DFT results

Task: estimate the vdW-DF-cx result for orthorhombic Pb2TiSnO6 [No. 25].
Answer: theoretical band-gap energy 1.7 eV

Q: What does PBE give for cubic ordered Sn0.125Si0.875 [No. 215] (biaxial ε_∥ = -0.5%, (001) plane)?
A: The theoretical band-gap energy is 0.2 eV.

Task: estimate the HSE06 result for trigonal YAlN2 [No. 156].
Answer: theoretical band-gap energy 3.0 eV

Q: What does GLLB-SC give for rhombohedral ordered Ga0.5Al0.5Sb [No. 160]?
A: The theoretical band-gap energy is 0.5 eV.

Q: What does r²SCAN give for orthorhombic Ge2ZrHfO6 [No. 38] (at the lattice parameters of Ge2ZrTiO6)?
A: The theoretical band-gap energy is 2.8 eV.

Task: estimate the PBEsol+D3(BJ) result for hexagonal AlBNP [No. 187] (uniaxial [11-20] strain of +3%, laterally clamped).
Answer: theoretical band-gap energy 0.2 eV

Q: What does r²SCAN give for rhombohedral MgScGaO4 [No. 160] (biaxial ε_∥ = +3%, (0001) plane)?
A: The theoretical band-gap energy is 3.7 eV.

Task: estimate the PBEsol result for tetragonal Ag2Cu2SeTe [No. 99] (at the lattice parameters of Na2Cu2SeTe).
Answer: theoretical band-gap energy 0.0 eV

Task: estimate the GW (G0W0@LDA) result for SrTiO3 [Amm2].
Answer: theoretical band-gap energy 3.7 eV
When SrTiO3 (perovskite, Pm-3m) is measured, the band gap is 3.25 eV (ellipsometry).

Task: estimate the WC result for trigonal GeSi2C2Sn [No. 156] (biaxial ε_∥ = +3.6%, (0001) plane).
Answer: theoretical band-gap energy 0.0 eV

Q: What does HSE06@PBE give for rock-salt CsCl [Fm-3m] (+2% biaxial strain in the (001) plane, other dimensions held)?
A: The theoretical band-gap energy is 6.1 eV.
As measured, unstrained CsCl (Pm-3m) has a band gap of 8.1 eV.

Task: estimate the PBE0 result for orthorhombic TiSiO4 [No. 30] (biaxial ε_∥ = -3%, (001) plane).
Answer: theoretical band-gap energy 5.0 eV

Task: estimate the PBEsol result for YScGa6N8 [C2/m].
Answer: theoretical band-gap energy 0.0 eV

Task: estimate the r²SCAN result for rock-salt SnP [No. 225].
Answer: theoretical band-gap energy 0.0 eV

Task: estimate the PBEsol result for trigonal Zn4SSeTe2 [No. 156].
Answer: theoretical band-gap energy 0.3 eV

Q: What does PBE0 give for Li6NBr3 [Fm-3m]?
A: The theoretical band-gap energy is 4.2 eV.